We ran HISS on Ta substituting for V (site 2 of 4) in ZrNb3V8 (P3m1) (1 in 24) and found that its electronic density of states near the Fermi level (within about 0.4 eV) is 0.803 states/eV per atom.
When Al$_{3}$BNP$_{3}$ (P1) is calculated with DFT-HSE06, the computed E$_{gap}$ is 0.97 eV.
We ran DFT-PBEsol on a RuPt$_{2}$(001) slab (I4/mmm) (17.5 Å thin film) and found that its electronic density of states near the Fermi level (within about 0.2 eV) is 1.319 states/eV per atom.
We ran HSE12s on copper at the tantalum position (CuTa) in M-type yttrium orthotantalate (12.5% Cu doping) (remark: doubtful: a hybrid seldom loses a moment, so this one has probably kept a false state from its start) and found that its computed width of the largest electronic gap close to E$_{F}$ is 2.690 eV, its computed energy separation between the highest filled and lowest empty states is 2.539 eV, its total spin moment per cell is 0.000 μ_B and its largest single-site spin moment (m$_{max}$) is 1.146 μ_B. When undoped YTaO4 (C2/c) is measured, the band gap is 5.0 eV (transmittance).
When HfTi$_{2}$Ru$_{2}$NiGa$_{2}$Al (Amm2) is calculated with PET-OMat-S (machine-learned potential), the volume is 15.4 Å³/atom.
When Ba$_{4}$SSe$_{3}$ (R$\bar{3}$m) is calculated with DFT-PBEsol, the bulk modulus B$_{0}$ is 42 GPa.
When the (100) surface of In5GaAs2Sb4 (C2) (13.4 Å film) is calculated with DFT-HSE06, the computed E$_{gap}$ is 0.73 eV.
When YTiVIr$_{2}$ (F222) is calculated with WC, the electronic density of states near the Fermi level (within about 0.4 eV) is 0.774 states/eV per atom.
We ran DFT-r2SCAN on an elemental iron(10$\bar{1}$0) slab (P6/mmm) (7.8 Å thin film) (remark: doubtful) and found that its net magnetic moment μ is 2.92 μB per atom.
When a GaSn$_{2}$Sb(110) slab (I$\bar{4}$2d) (9.0 Å thin film) is calculated with optB88-vdW (remark: doubtful: it includes the strain energy of another functional's geometry), the surface energy σ is 0.58 J/m^2.
When In$_{2}$Ga$_{2}$N$_{3}$As (P3m1) is calculated with DFT-HSE06 (remark: doubtful: it includes the strain energy of another functional's geometry), the formation energy is -0.06 eV/atom.
We ran rVV10 on a neutral Pt vacancy (next to 6 Se) in Nb2Pt3S8Se2 (P-3m1) (45-atom cell, from the pure elements) and found that its formation energy E$_{f}$ is 2.49 eV.
When a CoNiCu$_{2}$(11$\bar{2}$0) slab (P$\bar{6}$m2) (6.2 Å thin film) is calculated with HISS (remark: doubtful: the cells may be in different spin or electronic states, so their differences needn't come from the stated change), the electronic density of states near the Fermi level (within about 0.2 eV) is 0.273 states/eV per atom, the electron spin polarization in an energy window around E$_{F}$ is -13.16 % and the largest single-site spin moment (m$_{max}$) is 2.010 μ_B.
We ran DFT-r2SCAN on a VRh$_{2}$Ga(100) slab (I4/mmm) (7.8 Å thin film) and found that its net magnetic moment μ is 0.23 μB per atom.
When iodine at the bromine position (IBr) (site 2 of 3) in a sheet of AuAlClBr$_{3}$ (1-in-18 replacement) is calculated with HSEsol (remark: doubtful), the ionization potential (IP) is 7.57 eV.
We ran DFT (LDA) on a neutral silicon-site vacancy (v$_\text{Si}$) (next to 3 Co and 6 V) in VCoSi (P$\bar{6}$2m) (simulation box of 27 atoms) and found that its electronic density of states near the Fermi level (within about 0.4 eV) is 1.160 states/eV per atom, its electron spin polarization in an energy window around E$_{F}$ is 3.52 %, its total spin moment per cell is 2.53 μ_B and its largest single-site spin moment (m$_{max}$) is 0.170 μ_B.
When Sr$_{2}$ScZrO$_{6}$ (P2$_{1}$/c) is calculated with MACE-MPA-0 (machine-learned potential), the volume is 14.2 Å³/atom.
When a SmRuGe(100) slab (P4/nmm) (8.5 Å thin film) is calculated with DFT-PBEsol, the electronic density of states near the Fermi level (within about 0.2 eV) is 3.567 states/eV per atom, the electron spin polarization in an energy window around E$_{F}$ is 79.18 % and the largest single-site spin moment (m$_{max}$) is 5.609 μ_B.
When a PtNi$_{2}$(001) slab (I4$_{1}$/amd) (5.5 Å thin film) is calculated with PBEsol+SOC, the work function Φ is 5.37 eV.
We ran DFT-PBEsol on NbVSb$_{4}$ (Cm) (remark: without LO-TO splitting) and found that its highest-frequency Γ mode without LO–TO splitting is 279 cm^-1.
We ran DFT-PBEsol on phosphorus at the nitrogen position (PN) in Zr$_{3}$SnN (Cmcm) (1-in-6 replacement) and found that its substitution energy is 1.48 eV.
We ran DFT-PBEsol on gallium at the calcium position (GaCa) in calcium monoaluminate (P2$_{1}$/m) (1-in-4 replacement) (remark: doubtful) and found that its largest single-site spin moment (m$_{max}$) is 0.170 μ_B.
We ran OFR2 on a neutral potassium-site vacancy (VK) in K$_{2}$HfTaO$_{6}$ (Fm$\bar{3}$m) (relative to the pure elements, supercell of 40 atoms) (remark: doubtful: it includes the strain energy of another functional's geometry) and found that its formation energy E$_{f}$ is 4.84 eV.
We ran HISS on sodium tetrathiotantalate (I$\bar{4}$2m) and found that its computed E$_{gap}$ is 4.21 eV.
We ran r2SCAN+SOC on a PdAuIn(11$\bar{2}$0) slab (R$\bar{3}$m) (8.8 Å thin film) and found that its work function Φ is 4.43 eV.
We ran DFT-PBEsol on europium at the strontium position (EuSr) in SrCa$_{3}$Mg (Pm$\bar{3}$m) (1-in-6 replacement) and found that its substitution energy is -0.02 eV.
We ran HSEsol on beryllium at the cobalt position (BeCo) in CoPt$_{3}$ (Pm$\bar{3}$m) (1-in-8 replacement) (remark: doubtful) and found that its total spin moment per cell is 21.3 μ_B.
We ran HISS on the (010) surface of SnZrS3 (Pnma) (7.4 Å film) and found that its ionization potential (IP) is 6.72 eV.
When ScGaAl$_{2}$N$_{4}$ (Pm) is calculated with DFT-r2SCAN, the electron band mass is 0.30 m0.
When zinc at the aluminum position (ZnAl) (site 2 of 2) in Fe$_{4}$Al$_{3}$Ge (P4/mmm) (1-in-12 replacement) is calculated with DFT-PBEsol, the electronic density of states near the Fermi level (within about 0.4 eV) is 1.026 states/eV per atom, the electron spin polarization in an energy window around E$_{F}$ is -44.92 % and the largest single-site spin moment (m$_{max}$) is 0.909 μ_B.
We ran MEAM (force field) on CrFeCo$_{2}$ (C2/m) and found that its polycrystalline transverse sound velocity is 2.761 km/s and its θ$_{D}$^el is 411.6 K.
When InAlBSb$_{3}$ (Imm2) is calculated with HISS (remark: doubtful), the computed E$_{gap}$ is 0.44 eV.